DFT results

CmPt2 [Fd-3m] was studied in r2SCAN, where its atomic volume equals 19.1 A^3/atom. AlRuZr [P-62m, no. 189] was studied in PET-OMat-S (machine-learned potential), where its bulk modulus K equals 148 GPa. Within BEEF-vdW, GeSi [P-3m1, no. 164] is found to have an atomic volume of 22.1 A^3/atom. NaCuF6 [R-3m] (at 1.5 GPa) was studied in HSE06, where its computed minimum direct band gap equals 2.459 eV. Ta4NbW [C2/m] (+1.6% biaxial strain in the (010) plane, other dimensions held) was studied in optB86b-vdW, where its electronic DOS in a window of about ±0.2 eV centered on the Fermi energy equals 1.215 states/eV per atom. AgCaH4Rb [I4mm, no. 107] (lattice fixed to that of RbKCaH4) was studied in r2SCAN, where its computed bandgap equals 2.10 eV. MgScZn4 [Pmmm, no. 47] was studied in PET-OMat-S (machine-learned potential) (remark: without LO-TO splitting), where its top zone-centre optical mode equals 230 cm⁻¹. Experimentally, InTaO4 (P2/c) has a highest zone-centre phonon of 829 cm⁻¹ (powder, Raman scattering). Within PBEsol, wolframite indium tantalate (remark: without LO-TO splitting) is found to have a top zone-centre optical mode of 801 cm⁻¹. Within PET-OMAD-S (machine-learned potential), MoSi2W [P4mm, no. 99] is found to have a bulk modulus K of 221 GPa. Within HSE06, AlInPSb [P2_1/m, no. 11] (remark: without LO-TO splitting) is found to have a top zone-centre optical mode of 404 cm⁻¹. silicon disulfide (SiS2) [Pnnm, no. 58] was studied in r²SCAN50, where its computed minimum direct band gap equals 4.237 eV. BIn2Ir2 [Immm, no. 71] (under 4.5 GPa pressure) was studied in r2SCAN, where its lowest optical phonon frequency at Γ (imaginary shown as negative) equals 80.30 cm⁻¹. AsAuSr2 [R-3m, no. 166] was studied in r2SCAN, where its average electron effective mass equals 0.24 m₀. As measured, unstrained HfO2 (phase not stated) has a band gap of 5.8 eV (approximate). Within HSE06, hafnia (HfO2) [Pa-3, no. 205] (lattice fixed to that of RuO2) is found to have a computed bandgap of 5.73 eV. Within PBEsol, S2Sc [C2/m, no. 12] is found to have an ω_max(Γ) of the simulation cell of 515.7 cm⁻¹. GeNi5 [C2/m, no. 12] was studied in MACE-MPA-0 (machine-learned potential), where its bulk modulus K equals 193 GPa. Within PBEsol, Ti6PtAs2 [P-62m] is found to have a C33 of 210.3 GPa, a C44 of 95.38 GPa, a Poisson's ratio (Voigt–Reuss–Hill average) of 0.283, a polycrystalline longitudinal sound velocity of 5.939 km s⁻¹, a transverse wave speed c_T in a polycrystalline solid of 3.269 km s⁻¹ and a Debye temperature from elastic constants of 431.5 K. Within PET-OMat-S (machine-learned potential), AlAs3Ga2 [P3m1, no. 156] is found to have a lowest optical phonon frequency at Γ (imaginary shown as negative) of 38.00 cm⁻¹. Within SCAN, Al3Fe2 [P-3m1, no. 164] is found to have an electronic DOS in a window of about ±0.4 eV centered on the Fermi energy of 0.455 states/eV per atom and a maximum spin magnetic moment on a single atom of 2.268 μ_B. MgNZr3 [Pmmm, no. 47] (-3.6% equibiaxial strain in (100)) was studied in optB88-vdW, where its electronic DOS in a window of about ±0.2 eV centered on the Fermi energy equals 0.545 states/eV per atom. Within PET-OMAD-S (machine-learned potential), BeCdSeTe [I2_12_12_1, no. 24] is found to have a bulk modulus K of 54 GPa. Ca2LaO3 [P-3m1, no. 164] was studied in PBEsol, where its bulk modulus K equals 120 GPa. RbK3O2 [P-4m2] was studied in B1WC, where its computed bandgap equals 2.90 eV. Mg2STe3Zn2 [Pmm2, no. 25] was studied in r²SCAN-L, where its directionally averaged hole effective mass (harmonic mean) equals 0.543 m₀. AsGa2InN2 [P3m1, no. 156] was studied in r2SCAN (remark: without LO-TO splitting), where its top zone-centre optical mode equals 639 cm⁻¹. Within MACE-MPA-0 (machine-learned potential), Ag2In5Al [I4/mmm] is found to have an arithmetic mean of the Voigt and Reuss shear moduli of 4.91 GPa, a Hill Young's modulus E_H of 14.23 GPa, a C11 of 55.28 GPa, a C12 of 45.56 GPa, a C13 of 42.56 GPa and a C33 of 52.60 GPa. NSY2 [P6_3/mmc, no. 194] was studied in r²SCAN-L, where its electronic DOS in a window of about ±0.2 eV centered on the Fermi energy equals 0.363 states/eV per atom. Measurements on LaCoO3 (Pm-3m) find a volume of 11.15 Å³/atom (diffraction). lanthanum cobalt oxide (LaCoO3) [R-3c, no. 167] was studied in MACE-MPA-0 (machine-learned potential), where its atomic volume equals 12.0 A^3/atom. CoGe2Ir [Pmn2_1, no. 31] (+2% uniaxial strain parallel to [010]) was studied in r²SCAN+SOC, where its computed bandgap equals 0.00 eV. Within LDA, MgNi4Sb [C2/m, no. 12] is found to have a heat of formation of -0.08 eV per atom. Ca2HgO3 [R-3m] was studied in HSE06, where its heat of formation equals -2.16 eV per atom. BiCaIMg [R-3m, no. 166] was studied in PET-MAD-S 1.6+D3(BJ) (machine-learned potential) (remark: without LO-TO splitting), where its top zone-centre optical mode equals 240 cm⁻¹.